Formula  Space group  System  Theory  Remark  Result  experiment
orthorhombic WMo3Te8  Imm2  ε_[001] = -0.5%, uniaxial  rev-vdW-DF2  -  cell volume per atom 25 Å³ per atom  -
trigonal Zn2SSe  P3m1  -  r²SCAN  -  reciprocal of the direction-averaged inverse hole effective mass 0.430 m₀  -
Mg3ZnO4  Pm-3m  at 20 GPa  PBE+D4  -  calculated bandgap 2.6 eV  -
trigonal RbAgGeF6  P3m1  ε_[0001] = +0.8%, uniaxial  PET-OMAD-S+D3(BJ) (machine-learned potential)  -  cell volume per atom 14 Å³ per atom  -
high quartz (silicon dioxide)  -  ε_[0001] = +3%, uniaxial  r²SCAN  doubtful  reciprocal of the direction-averaged inverse hole effective mass 2.189 m₀  -
tetragonal K2NiO2  I4/mmm  biaxially strained by -3% in the (001) plane  GGA-PBEsol  -  lattice parameter along the a axis 3.801 Å; c lattice constant 12.83 Å; crystallographic density Dx 3.026 g/cm^3; mean nearest-neighbor separation 2.093 Å; smallest first-neighbour distance of oxygen 1.686 Å; distance from oxygen to the furthest atom in its first coordination sphere 1.686 Å  unstrained K2NiO2 (I4/mmm): a = 3.953, c = 12.838 Å (diffraction)
cubic Ba2ZrPbO6  Fm-3m  +1.5% biaxial (111) strain at constant perpendicular cell length  GGA-PBE  -  reciprocal of the direction-averaged inverse hole effective mass 1.298 m₀  -
gamma-indium monoselenide  -  ε_[11-20] = +1.6%, uniaxial  optB86b-vdW  doubtful: it includes the strain energy of another functional's geometry  E(ε) − E(0) 0.755 meV per atom  -
monoclinic GaAl3P3As  Cm  +2% biaxial (001) strain at constant perpendicular cell length  GGA-PBE  -  calculated bandgap 1.5 eV  -
tetragonal zinc phosphide  -  biaxially strained by -3% in the (100) plane  PET-OMat-S (machine-learned potential)  -  cell volume per atom 18 Å³ per atom  unstrained Zn3P2 (P42/nmc): volume = 18.59 Å³/atom (diffraction)
cubic Ca2TiMnO6  Fm-3m  -  GGA-PBEsol  not the ground state  isotropic Poisson ratio (VRH) 0.260; polycrystalline longitudinal elastic wave velocity vl 8.943 km/s; transverse wave speed cT in a polycrystalline solid 5.090 km/s; θD^el 763.2 K  -
Pb2SnO4  P42/mbc  +1.2% biaxial strain in the (100) plane  GGA-PBE  -  cell volume per atom 19 Å³ per atom  -
orthorhombic Au3Cu4  Imm2  biaxially strained by +1% in the (001) plane  PET-OMAD-S (machine-learned potential)  -  cell volume per atom 14 Å³ per atom  -
monoclinic CdCoPO5  C2  -  PBE+U  -  formation energy from the elements -1.9 eV atom⁻¹  -
trigonal Ti2NbN3  P-3m1  ε_[0001] = +1.5%, uniaxial  LAK  -  calculated bandgap 0.0 eV  -
HfMoN2  P-6m2  at 6 GPa  GGA-PBE  -  DOS within ~0.2 eV of EF 0.268 states/eV per atom; mean carrier speed at the Fermi energy 2.373 10⁵ m/s  -